Calculated properties

Task: estimate the r2SCAN meta-GGA result for KLiPt [P4/nmm].
Answer: formation enthalpy -0.2 eV atom⁻¹

Task: estimate the r2SCAN meta-GGA result for Li2Th2Co15 [R-3m].
Answer: formation enthalpy 0.0 eV atom⁻¹

Q: What does r2SCAN meta-GGA give for Mn2Ni2Zn [I4mm]?
A: The formation enthalpy is -0.2 eV atom⁻¹.

Q: What does r2SCAN meta-GGA give for wurtzite indium mononitride?
A: The formation enthalpy is -0.1 eV atom⁻¹.
Measurements on InN (P63mc) find a formation enthalpy of -0.089 eV/atom (298 K, Barin thermochemical tables).

Task: estimate the r2SCAN meta-GGA result for LaNiAs [P-6m2].
Answer: formation enthalpy -1.2 eV atom⁻¹

Q: What does DFT (PBE) give for filled skutterudite PrRu4P12?
A: The formation enthalpy is -0.7 eV atom⁻¹.

Q: What does r2SCAN meta-GGA give for Rb3Cd2As2F13 [C2/m]?
A: The formation enthalpy is -2.6 eV atom⁻¹.

Q: What does r²SCAN+rVV10 give for Na3GdCl6 [R-3]?
A: The formation enthalpy is -2.3 eV atom⁻¹.

Q: What does r²SCAN+D4 give for Al(OH)3·H2O [Pc]?
A: The formation enthalpy is -1.6 eV atom⁻¹.

Q: What does r²SCAN+rVV10 give for AgNCl [Fddd]?
A: The formation enthalpy is -0.4 eV atom⁻¹.

Q: What does r²SCAN+rVV10 give for Ti3S2Br6 [P-3m1] (no spin)?
A: The formation enthalpy is -1.4 eV atom⁻¹.

Task: estimate the r2SCAN meta-GGA result for NaRhPb4 [I4/mcm].
Answer: formation enthalpy -0.2 eV atom⁻¹

Q: What does r2SCAN meta-GGA give for SrMnNiAs2 [P4/nmm]?
A: The formation enthalpy is -0.8 eV atom⁻¹.

Q: What does DFT (PBE) give for BaMn3S4 [P2/c]?
A: The formation enthalpy is -1.1 eV atom⁻¹.

Q: What does r2SCAN meta-GGA give for ScFe2H4 [I41/a]?
A: The formation enthalpy is -0.2 eV atom⁻¹.

Task: estimate the DFT (PBE) result for Ta5Si3C [P63/mcm].
Answer: formation enthalpy -0.6 eV atom⁻¹

Q: What does r2SCAN meta-GGA give for NaMnAs [P4/nmm]?
A: The formation enthalpy is -0.7 eV atom⁻¹.

Q: What does r2SCAN meta-GGA give for NaCa2TiO4 [C2/c]?
A: The formation enthalpy is -2.9 eV atom⁻¹.

Task: estimate the r2SCAN meta-GGA result for Ba2CdPb [Fm-3m].
Answer: formation enthalpy -0.6 eV atom⁻¹

Q: What does r²SCAN+rVV10 give for CsTaS3 [P63/mmc]?
A: The formation enthalpy is -1.3 eV atom⁻¹.

Task: estimate the r2SCAN meta-GGA result for LaAu2Cd [Fm-3m].
Answer: formation enthalpy -0.7 eV atom⁻¹

Q: What does r²SCAN+rVV10 give for NaMnF4 [P21/c]?
A: The formation enthalpy is -3.0 eV atom⁻¹.

Task: estimate the r2SCAN meta-GGA result for RuOF3 [Immm].
Answer: formation enthalpy -1.7 eV atom⁻¹

Task: estimate the DFT (PBE) result for Gd2MoO4N [C2/m].
Answer: formation enthalpy -2.5 eV atom⁻¹

Q: What does r²SCAN+U give for LiVO3 [C2/m]?
A: The formation enthalpy is -2.4 eV atom⁻¹.

Q: What does HSE06+D3 give for BiGaTe2Se [P3m1]?
A: The formation enthalpy is -0.3 eV atom⁻¹.

Q: What does DFT (PBEsol) give for CsAg2Bi [I41/amd]?
A: The formation enthalpy is 0.0 eV atom⁻¹.

Q: What does r²SCAN+U give for CrVF6 [R-3]?
A: The formation enthalpy is -3.1 eV atom⁻¹.

Q: What does r2SCAN meta-GGA give for SrLaVTcO6 [Pc]?
A: The formation enthalpy is -2.9 eV atom⁻¹.

Q: What does r2SCAN meta-GGA give for La2AcS4 [I-42d]?
A: The formation enthalpy is -2.5 eV atom⁻¹.

Q: What does r2SCAN meta-GGA give for ThTc2Ru2B4 [P2/c] (treated as non-magnetic)?
A: The formation enthalpy is -0.5 eV atom⁻¹.

Q: What does r²SCAN+rVV10 give for K2Be5C3N8 [Pmm2]?
A: The formation enthalpy is -0.8 eV atom⁻¹.